Computed values

## TlInAsBr (Fmmm), +3% biaxial strain in the (001) plane
PET-MAD-S 1.6 (machine-learned potential) results
average volume per atom: 31 Å3/atom

## ZnCdSeTe (Pmm2), under biaxial strain of -2% in the (001) plane
Stillinger-Weber (force field) results
average volume per atom: 27 Å3/atom

## tetragonal Ruddlesden-Popper Hf2Sr3O7
GGA-PBEsol results
average volume per atom: 14 Å3/atom

## Ge2SbAlTe5 (P3m1), P3m1 order with 20% unlike pairs
rev-vdW-DF2 results
average volume per atom: 28 Å3/atom

## ZnO (P42/mnm)
WC results
average volume per atom: 12 Å3/atom
experiment: ZnO (P63mc): volume 11.90 Å³/atom (293 K, diffraction)

## PbSi2CGe2 (Cm)
r²SCAN results
average volume per atom: 20 Å3/atom

## β-silicon nitride (P63/m)
PET-OMat-S (machine-learned potential) results
average volume per atom: 11 Å3/atom
experiment: volume 10.39 Å³/atom (150 K, diffraction)

## GaAlAs2 (P3m1)
AM05 results
average volume per atom: 23 Å3/atom

## Zn2Hg2S3Se (Pm)
MACE-MPA-0 (machine-learned potential) results
average volume per atom: 24 Å3/atom

## W4Se3Te5 (Pm), under biaxial strain of +0.5% in the (001) plane
PBE+D3(BJ) results
average volume per atom: 23 Å3/atom

## L12 Rh3V
MACE-MPA-0 (machine-learned potential) results
average volume per atom: 14 Å3/atom
experiment: volume 13.55 Å³/atom (diffraction)

## AlNb2C MAX phase (P63/mmc)
GGA-PBE results
average volume per atom: 15 Å3/atom

## NbTi2N3 (C2/m), C2/m ordered phase, 50% dissimilar pairs
r²SCAN results
average volume per atom: 10 Å3/atom

## AlBN2 (P3m1), under biaxial strain of -1% in the (0001) plane
WC results
average volume per atom: 8 Å3/atom

## Al3In3PAs5 (P3m1)
LDA results
average volume per atom: 24 Å3/atom

## Si5C3Ge2 (I-4m2), at 1.5 GPa
GFN1-xTB (tight binding) results
average volume per atom: 15 Å3/atom

## C11b PdTi2
GGA-PBE results
average volume per atom: 16 Å3/atom
experiment: volume 16.00 Å³/atom (diffraction)

## SnPb (R-3m), relaxed from the CuPt structure type
r2SCAN+rVV10 results
average volume per atom: 29 Å3/atom

## NiSi (nickel monosilicide) (Pmmn)
optB86b-vdW results
average volume per atom: 12 Å3/atom
experiment: NiSi (Pnma): volume 12.10 Å³/atom (diffraction)

## Co4Pt2TiNiAl8 (Imm2), +1% biaxial strain in the (001) plane
GGA-PBE results
average volume per atom: 13 Å3/atom

## Al3BP4 (R3m)
SevenNet-l3i5 (machine-learned potential) results
average volume per atom: 18 Å3/atom

## fluorite-type CuAl2, under biaxial strain of +0.5% in the (111) plane
GGA-PBEsol results
average volume per atom: 16 Å3/atom
experiment: unstrained CuAl2 (I4/mcm): volume 14.96 Å³/atom (diffraction)

## ZnTe (zinc telluride)
GGA-PBE results
average volume per atom: 29 Å3/atom
experiment: volume 28.22 Å³/atom (diffraction)

## Ru4Fe3CaO12 (Im-3)
PBE+U results
average volume per atom: 11 Å3/atom